Formula	Space group	System	Theory	Remark	Result	measured
Rb3As	Fm-3m, #225	-	PET-OMAD-S (machine-learned potential)	-	lowest optical phonon at the zone centre (negative if imaginary) 50.25 cm⁻¹	-
Cd3SnTe4	I-42m	on the lattice of Zn3SnTe4	HSE06	-	theoretical band gap 1.03 eV	-
InGaTe2	Cm, #8	-	PBEsol	-	highest zone-centre vibration of the computed cell 224.2 cm⁻¹	-
Ca2AgIn	P4/mmm, #123	-	PBEsol	-	lowest optical phonon at the zone centre (negative if imaginary) 74.21 cm⁻¹	-
CuNbO3	R-3, #148	-	r2SCAN	-	volume 11.4 Å³ per atom	CuNbO3 (C2/m): volume 13.54 Å³/atom (diffraction)
NbMo2W	Ama2, #40	-	HSE12	-	theoretical band gap 0.00 eV	-
zinc-blende SiGe	F-43m	+1.2% biaxial strain in the (110) plane	PBEsol	-	lowest optical phonon at the zone centre (negative if imaginary) 395.0 cm⁻¹; mean lattice thermal conductivity at 300 K 105.4 W/(m K); mean lattice thermal conductivity at 300 K with a single isotope of each element 147.1 W/(m K)	-
Ge2SiC	P-4m2, #115	-	SOGGA11	-	theoretical band gap 0.00 eV	-
Cs2SrZn2Se2S2	C2/m, #12	-	r2SCAN	-	mean electronic relative permittivity 4.343; long-wavelength refractive index (mean over directions) 2.084	-
Mg6Cu2AuBi3	Immm, #71	-	HISS	-	volume 22.4 Å³ per atom	-
AgCuZnSiSe4	I-4	-	r2SCAN	-	energy of formation -0.46 eV per atom	-
Cs2NaRhF6	Fm-3m	+1.5% biaxial strain in the (001) plane	CHGNet 0.3.0 (machine-learned potential)	-	volume 17.8 Å³ per atom	-
ScAl2N3	I-4m2, #119	-	PBEsol	-	lowest optical phonon at the zone centre (negative if imaginary) 207.9 cm⁻¹; mean electronic relative permittivity 5.560; mean lattice thermal conductivity at 300 K 89.00 W/(m K); lattice thermal conductivity across the c axis at 300 K 110.5 W/(m K); mean lattice thermal conductivity at 300 K with a single isotope of each element 89.07 W/(m K); long-wavelength refractive index (mean over directions) 2.358	-
Na2BaSnCl6	R3, #146	-	HSE06	-	theoretical band gap 4.77 eV	-
tetragonal BaO2	I4/mmm	-	HSE06	-	volume 16.5 Å³ per atom	volume 16.52 Å³/atom (diffraction)
CdGeAsSb	Cc, #9	-	LDA+SOC	doubtful: the gap is so narrow that the bands may be crossed or inverted	theoretical smallest direct gap 0.050 eV	-